r2SCAN predicts that VMnO3-II has a formation energy from the elements of -2.4 eV/atom.
r2SCAN+U predicts that BaMnFe3O7 (P3) has a max. atomic moment of 3.95 Bohr magnetons, a Js of 0.07 T and a FM stabilisation energy against the most favourable competing order of -212 meV per magnetic atom.
r2SCAN predicts that Cu2CaO4 (P-1, No. 2) has a volume per atom of 13 Å³ per atom.
r2SCAN+rVV10 predicts that Cr2AgK3O8 (P-3m1, No. 164) has a volume per atom of 15 Å³ per atom.
HSE06 gives ScCaLiF6 (P-31c, No. 163) a calculated band gap of 9.7 eV.
PBEsol+DMFT at 600 K predicts that Mn2MgSr2As2O2 (I4/mmm, No. 139) (double counting: following, kelvin: 600) has a magnetic-ion share of the DOS at whichever edge of that gap has the smaller share of 40 %.
r2SCAN+U gives FeCuF6 (P21/c, No. 14) a formation energy from the elements of -2.2 eV/atom.
r2SCAN gives WPb4RaO8 (P2/c, No. 13) a mass density of 7.57 g/cm^3, an energy above the convex hull of competing phases of 57 meV per atom and a cohesive energy of the solid of 4.97 eV/atom.
PBE predicts that CoLuC2 (Amm2, No. 38) has a total magnetic moment per atom of 0.0 μB per atom.
PBEsol predicts that fluorite-type ScH2 (Fm-3m) has a volume per atom of 9 Å³ per atom. Experiment gives ScH2 (Fm-3m) a volume of 9.12 Å³/atom (diffraction).
r2SCAN predicts that RuYO3 (Pnma, No. 62) has a total magnetic moment per atom of 0.0 μB per atom.
r2SCAN+U predicts that LiCo2O4 (P2/m) has a volume per atom of 9 Å³ per atom.
r2SCAN gives CuCr2O12S2 (P21/c, No. 14) a formation energy from the elements of -1.5 eV/atom.
r2SCAN predicts that AlO2H (Pmn21, No. 31) has a shear modulus μ of 147 GPa and a Young's modulus of 343 GPa. Measurements on it find a shear modulus of 145.2 GPa (single crystal, Brillouin scattering).
r2SCAN gives HfLuRbO4 (C2/m, No. 12) a calculated Eg (direct) of 5.00 eV.
r2SCAN predicts that NaSbBr6 (R-3, No. 148) has a calculated band gap of 1.3 eV.